Computed values

formula  space group  case  experiment  theory  result
hexagonal Zr3Ti2Si3  P63/mcm  (10-11)-oriented surface  -  r²SCAN  surface formation energy 2.18 J/m²
alpha-ZnP2  P43212  -  -  a photovoltaic cell's simulation (drift-diffusion, with HSE06's gap and AMSET on r2SCAN's bands)  η_PV (638 nm laser illumination) 0.00 %
K2Na2ZnP2  R-3m  -  -  r²SCAN  heat of formation -0.48 eV/atom
BaSc2(SeO3)4  P-1  -  -  r2SCAN+rVV10  density 4.17 g cm⁻³; energy above the lowest-energy combination of other phases -23 meV per atom; E_coh per atom 4.96 eV/atom
orthorhombic Cd4SeS3  Pmn21  (010)-oriented surface  -  r2SCAN+rVV10  ionisation energy 6.09 eV
rhombohedral GdNi3Al9  R32  -  volume = 16.26 Å³/atom (diffraction)  r²SCAN  average volume per atom 16.0 Å³ per atom
Zn2SeS  P-4m2  -  -  r²SCAN  density 4.75 g cm⁻³; energy above the lowest-energy combination of other phases 10 meV per atom
cubic Na2S  -  (111)-oriented surface  -  r2SCAN+rVV10  ionisation energy 4.19 eV